- tetragonal RhCaSiN (P4/nmm, #129): PET-OMAD-S (machine-learned potential) C44 63.81 GPa, Poisson's ratio ν$_{H}$ in the Hill approximation 0.277, longitudinal acoustic velocity (polycrystalline average) 6.372 km s⁻¹, polycrystalline transverse sound velocity 3.537 km s⁻¹, Θ$_{D}$ (elastic) 472.1 K
- tetragonal ZrAl$_{3}$ (P4/mmm, #123): WC density of states within about 0.2 eV of the Fermi energy 0.713 states/eV per atom, average electron speed at the Fermi level 4.349 10⁵ m/s
- orthorhombic ordered Hf$_{0.2}$Zr$_{0.8}$ (Immm, #71), biaxially strained by -1% in the (010) plane: DFT-PBEsol (remark: without LO-TO splitting) highest-frequency Γ mode without LO–TO splitting 171 cm^-1
- cubic ordered Mg$_{0.75}$Zn$_{0.25}$O (Pm$\bar{3}$m, #221), -4.5% [111] uniaxial strain: DFT-r2SCAN elastic strain energy 20.10 meV/atom, uniaxial stress (+ tensile, − compressive) -14.77 GPa
- rhombohedral GaYSc$_{2}$N$_{4}$ (R3m, #160): DFT-PBEsol (remark: without LO-TO splitting) highest-frequency Γ mode without LO–TO splitting 630 cm^-1
- orthorhombic GaHfGe (Imma, #74): DFT-PBEsol (remark: without LO-TO splitting) highest-frequency Γ mode without LO–TO splitting 316 cm^-1
- InMoO4F (C2/m): DFT-PBEsol low-frequency dielectric constant 6.2
- monoclinic VTiC (P2$_{1}$/m, #11): DFT-r2SCAN calculated E$_{g}$ 0.00 eV
- CdZn4Se5 (R3m), -1.5% biaxial strain in the (0001) plane: DFT-PBEsol calculated E$_{g}$^dir 0.777 eV; vs measured: Cd0.2Zn0.8Se (alloy, zincblende, F-43m): band gap = 2.37 eV (film, 300 K, spectroscopic ellipsometry)
- tetragonal PbB$_{2}$S$_{4}$ (I422, #97): PET-OMAD-S (machine-learned potential) C44 23.12 GPa, highest Γ-point phonon frequency of the simulation cell 777.4 cm^-1, Poisson's ratio ν$_{H}$ in the Hill approximation 0.279, longitudinal acoustic velocity (polycrystalline average) 4.421 km s⁻¹, polycrystalline transverse sound velocity 2.447 km s⁻¹, Θ$_{D}$ (elastic) 306.1 K
- tetragonal Be$_{2}$SrPAs (I4mm, #107): MN12-SX calculated E$_{g}$^dir 1.173 eV
- orthorhombic RbH$_{2}$I (Pmmn, #59): r2SCAN+D3(BJ) volume per atom 27.2 Å^3/atom
- tetragonal Cu$_{4}$Pd (I4/m, #87): MEAM (force field) C44 79.08 GPa, Poisson's ratio ν$_{H}$ in the Hill approximation 0.354, longitudinal acoustic velocity (polycrystalline average) 4.721 km s⁻¹, polycrystalline transverse sound velocity 2.245 km s⁻¹, Θ$_{D}$ (elastic) 328.8 K
- ZnSnAs2 (R3m): DFT-r2SCAN (remark: without LO-TO splitting) highest-frequency Γ mode without LO–TO splitting 243 cm^-1
- hcp Ru (P6$_{3}$/mmc, #194), -1.5% [0001] uniaxial strain: DFT-PBEsol density of states within about 0.2 eV of the Fermi energy 0.768 states/eV per atom, average electron speed at the Fermi level 6.703 10⁵ m/s, uniaxial stress (+ tensile, − compressive) -9.209 GPa
- rhombohedral Fe$_{3}$ZnY$_{2}$ (R$\bar{3}$m, #166): PBEsol+DMFT largest persistent d-electron local moment in the paramagnet 1.155 μB, largest instantaneous d-shell magnetic moment 2.081 μB, quasiparticle mass enhancement 2.831
- tetragonal RhSrGe$_{3}$ (I4mm, #107): DFT-r2SCAN crystallographic density D$_{x}$ 6.738 g/cm³, average nearest-neighbor distance ⟨d$_{NN}$⟩ 2.613 angstrom, unit-cell parameter a 4.459 angstrom, c-axis length 10.12 angstrom, mean Rh-site bond distance (CN = 5) 2.457 angstrom
- D022 TiAl3 (I4/mmm): r2SCAN-L density of states within about 0.4 eV of the Fermi energy 0.454 states/eV per atom
- HgPb3Se3Te (R3m): DFT-PBEsol volume per atom 30.5 Å^3/atom
- cubic PtMoNbTi (F$\bar{4}$3m, #216): DFT-PBEsol incompressibility 224 GPa
- L12 Ni$_{3}$V: DFT-r2SCAN density of states within about 0.2 eV of the Fermi energy 0.999 states/eV per atom, average electron speed at the Fermi level 1.874 10⁵ m/s, spin polarization near the Fermi level 93.26 %, maximum local spin moment 1.114 μB
- orthorhombic W$_{2}$HfSi$_{6}$ (C222, #21): AM05 ΔH$_{f}$ -0.50 eV atom⁻¹
- D022 Ni$_{3}$W: DFT-PBEsol bulk resistivity × MFP, directional mean 9.694 10⁻¹⁶ Ω m², basal-plane ρλ 7.486 10⁻¹⁶ Ω m², out-of-plane (c-axis) ρλ product 23.63 10⁻¹⁶ Ω m², Poisson's ratio ν$_{H}$ in the Hill approximation 0.322, longitudinal acoustic velocity (polycrystalline average) 5.725 km s⁻¹, polycrystalline transverse sound velocity 2.931 km s⁻¹
- monoclinic ordered Sr$_{2.5}$Ca$_{0.5}$Ag$_{2}$Zn (C2/m, #12): r2SCAN+SOC density of states within about 0.4 eV of the Fermi energy 0.730 states/eV per atom